DFT results

formula  space group  case  measured  method  remark  result
Ti2CN  P4/mmm  at a pressure of 8 GPa  -  GGA-PBE  -  density of electronic states g(E) within roughly 0.2 eV on either side of the Fermi level 0.309 states/eV per atom; ⟨vF⟩ 6.077 10⁵ m/s
nickel monogermanide (NiGe)  Pm-3m  -  -  GGA-PBEsol  -  density of electronic states g(E) within roughly 0.2 eV on either side of the Fermi level 0.535 states/eV per atom; ⟨vF⟩ 6.277 10⁵ m/s
TaNbCN  P4/mmm  uniaxially strained by +4.5% along [001], zero transverse strain  -  GGA-PBE  -  density of electronic states g(E) within roughly 0.2 eV on either side of the Fermi level 0.410 states/eV per atom; ⟨vF⟩ 7.921 10⁵ m/s; E(ε) − E(0) 37.97 meV/atom; applied uniaxial stress (σ > 0 for tension) 23.02 GPa
CoAl3  P4/mmm  +0.8% (001) biaxial strain  -  r²SCAN  -  density of electronic states g(E) within roughly 0.2 eV on either side of the Fermi level 0.416 states/eV per atom; ⟨vF⟩ 6.043 10⁵ m/s; E(ε) − E(0) 1.268 meV/atom; mean biaxial stress (tension positive) 1.859 GPa
Hf2W2NbN5  Cm  in the Hf2Ti2NbN5 lattice  -  r²SCAN  -  density of electronic states g(E) within roughly 0.2 eV on either side of the Fermi level 0.286 states/eV per atom
manganese aluminium boride MAB phase  Cmmm  -  ordered moment 0.71 μB (for Mn, 1.6 K, neutron powder diffraction)  DFT-LDA  -  density of electronic states g(E) within roughly 0.2 eV on either side of the Fermi level 0.622 states/eV per atom; spin polarization near EF 18.17 %; maximum atom-resolved spin moment 0.295 μ_B
ordered Ru3Ge0.5Si0.5  R-3m  -  -  WC  -  density of electronic states g(E) within roughly 0.2 eV on either side of the Fermi level 1.193 states/eV per atom
TiBi  P63/mmc  -  -  r²SCAN  -  density of electronic states g(E) within roughly 0.2 eV on either side of the Fermi level 0.902 states/eV per atom; ⟨vF⟩ 2.335 10⁵ m/s
SbO2F  P4/mmm  -  -  rSCAN  -  density of electronic states g(E) within roughly 0.2 eV on either side of the Fermi level 0.092 states/eV per atom
Cd2TiMnO6  P4/mmm  -  -  PBE+U  doubtful  density of electronic states g(E) within roughly 0.2 eV on either side of the Fermi level 0.200 states/eV per atom; spin polarization near EF 12.96 %
D022 TaGa3  -  -  -  GGA-PBE  -  density of electronic states g(E) within roughly 0.2 eV on either side of the Fermi level 0.196 states/eV per atom
ZrVSi  P4/nmm  -  -  GGA-PBEsol  -  density of electronic states g(E) within roughly 0.2 eV on either side of the Fermi level 0.501 states/eV per atom
Zr4CN3  Cmmm  -  -  DFT-LDA  -  density of electronic states g(E) within roughly 0.2 eV on either side of the Fermi level 0.270 states/eV per atom
NbWSe4  P-6m2  -  -  GGA-PBE  -  density of electronic states g(E) within roughly 0.2 eV on either side of the Fermi level 0.478 states/eV per atom
Pd2Ge  P63/mmc  -  -  DFT-LDA  -  density of electronic states g(E) within roughly 0.2 eV on either side of the Fermi level 0.566 states/eV per atom
YPbPS  P4/mmm  -3% (001) biaxial strain  -  GGA-PBE  doubtful  density of electronic states g(E) within roughly 0.2 eV on either side of the Fermi level 0.043 states/eV per atom
RuNbN2  I41/amd  in the TiNbN2 lattice  -  GGA-PBEsol  -  density of electronic states g(E) within roughly 0.2 eV on either side of the Fermi level 0.617 states/eV per atom
NbW2Mo  Imm2  -  -  GGA-PBE  -  density of electronic states g(E) within roughly 0.2 eV on either side of the Fermi level 0.425 states/eV per atom
YCrGe3  P63/mmc  ferromagnetic order  -  optB88-vdW  -  density of electronic states g(E) within roughly 0.2 eV on either side of the Fermi level 0.350 states/eV per atom; spin polarization near EF -52.50 %; maximum atom-resolved spin moment 1.417 μ_B
ZrNb3C4  R-3m  -  -  GGA-PBEsol  -  density of electronic states g(E) within roughly 0.2 eV on either side of the Fermi level 0.335 states/eV per atom
Nb3CN2  P-6m2  -4.5% (0001) biaxial strain  -  GGA-PBEsol  -  density of electronic states g(E) within roughly 0.2 eV on either side of the Fermi level 0.366 states/eV per atom
SbBP2  P3m1  -  -  r2SCAN+D3(BJ)  -  density of electronic states g(E) within roughly 0.2 eV on either side of the Fermi level 0.336 states/eV per atom; ⟨vF⟩ 7.246 10⁵ m/s
PtCu5  Cmmm  uniaxially strained by +1% along [001]  -  DFT-LDA  -  density of electronic states g(E) within roughly 0.2 eV on either side of the Fermi level 0.313 states/eV per atom
Ca3NbCAs2  P-6m2  -  -  GGA-PBEsol  -  density of electronic states g(E) within roughly 0.2 eV on either side of the Fermi level 0.577 states/eV per atom